In experiments on AgZr (P4/nmm), the volume is 19.85 Å³/atom (diffraction). We ran LAK on AgZr (P-3m1) (remark: doubtful: it relaxed to a cell whose proportions differ from the given one's by over 8%) and found that its cell volume per atom is 22.6 Å³ per atom.